Simulation summary

LaNbO4 (lanthanum niobate) (P2_1/c)
functional: WC
theoretical band gap: 2.2 eV
measured: LaNbO4 (C2/c): optical gap = 4.35 eV (from a fit that allows for excitons, at an unstated temperature, by diffuse reflectance, on a powder)